First-principles data

crystal & space group & case & theory & remark & result & experimental value \\
\hline
Ti5Pd3 & No. 123 & - & r2SCAN & - & enthalpy of formation -0.5 eV atom⁻¹ & - \\
CoPbO6At & No. 149 & neutral H interstitial (H_i), 27-atom supercell, referenced to the pure elements & r2SCAN+rVV10 & - & formation energy E_f 2.3 eV & - \\
Sb2AsS2 & No. 12 & Mo substitutional on Sb (Mo_Sb) (3-fold site), substitution level 1/12 & SevenNet-0 (machine-learned potential) & doubtful: it includes the strain energy of another functional's geometry & substitution energy 0.5 eV & - \\
Ta8Ru & No. 139 & - & PBEsol & - & enthalpy of formation -0.1 eV atom⁻¹ & - \\
GeSi4C4Sn & I-4 & neutral Si-on-Sn antisite, 40-atom cell, from the pure elements & MS0 & doubtful: it includes the strain energy of another functional's geometry & formation energy E_f -1.0 eV & - \\
Mg4Pt5Al (110) & No. 123 & 8.3 Å slab & r2SCAN & - & surface energy σ 1.6 J/m² & - \\
Hf5Pt3 & No. 140 & neutral missing Hf atom (v_Hf) (4-fold site), 32-atom supercell & r2SCAN+SOC & - & DOS near EF (about ±0.4 eV) 0.907 states/eV per atom & - \\
Zr2Cu & I4/mmm & (110) surface, 6.8 Å film & r2SCAN & - & average nearest-neighbor distance 2.743 angstrom; z_max − z_min of the slab's atomic positions 4.413 angstrom; minimum nearest-neighbour distance 2.724 angstrom & - \\
Pb2Sn4S3Se3 (110) & No. 10 & 10.8 Å slab & HSEsol & - & calculated band gap 0.7 eV & - \\
ScZr2Co (100) & No. 62 & 12.3 Å slab & r2SCAN & - & DOS near EF (about ±0.2 eV) 1.195 states/eV per atom & - \\
Rb2GeClBr3 & No. 71 & neutral missing Br atom (v_Br) (6-fold site), 35-atom supercell, referenced to the pure elements & SevenNet-l3i5 (machine-learned potential) & - & formation energy E_f 1.8 eV & - \\
double perovskite Sr2InReO6 & - & - & BLYP & doubtful: it includes the strain energy of another functional's geometry & enthalpy of formation -2.2 eV atom⁻¹ & - \\
SrCo4Ge6 & No. 121 & - & HSE06 & doubtful: it includes the strain energy of another functional's geometry & enthalpy of formation -0.1 eV atom⁻¹ & - \\
SrSbS2I (010) & No. 11 & 10.5 Å slab & HSE06 & - & calculated band gap 2.6 eV & - \\
YSc2Cu (110) & No. 63 & 12.7 Å slab & HSE06 & doubtful: it includes the strain energy of another functional's geometry & surface energy σ 1.4 J/m² & - \\
FeCo3Ga2 (110) & No. 123 & 4.0 Å slab & HSE12s & - & maximum site-projected spin moment 3.428 μB & - \\
zinc-blende BeO (110) & - & 13.4 Å slab & LDA & - & E_vac − E_CBM 1.6 eV & BeO (P63mc): electron affinity 1.5 eV \\
tr6-CaSi2 & - & - & MACE-MPA-0 (machine-learned potential) & - & enthalpy of formation -0.4 eV atom⁻¹ & formation enthalpy -113.4 kJ/mol, or -0.3918 eV/atom (6-layer polytype, powder, 298 K, Knudsen effusion mass spectrometry and microbalance) \\
pyrite-type PdN2 & - & As substitutional on Pd (As_Pd), 6.25% As substitution & r2SCAN & doubtful & average of the 6 shortest interatomic distances from the doping site 2.216 angstrom & - \\
Ir4Ni & No. 166 & Ag substitutional on Ni (Ag_Ni), substitution level 1/7 & r2SCAN+rVV10 & - & DOS near EF (about ±0.4 eV) 1.035 states/eV per atom & - \\
SrHfO3 & No. 167 & neutral missing Hf atom (v_Hf), 30-atom supercell & MGGAC & doubtful: the cell's symmetry or starting geometry may have kept it from a lower structure & maximum site-projected spin moment 0.489 μB & - \\
BiSb3Te3 & No. 12 & Se substitutional on Te (Se_Te) (next to 3 Sb), substitution level 1/18 & r2SCAN+D3(BJ) & - & substitution energy -0.1 eV & - \\
MnPtCuAl & - & (110) film, ca. 11 Å thick, outermost aluminum exchanged for indium & HISS & - & calculated band gap 0.0 eV & - \\
1T-VSe2 & No. 164 & - & PBEsol+DMFT & - & largest long-lived d-shell local moment in the paramagnetic state 0.626 μB; maximum short-time (τ = 0) d-shell moment 1.930 μB & - \\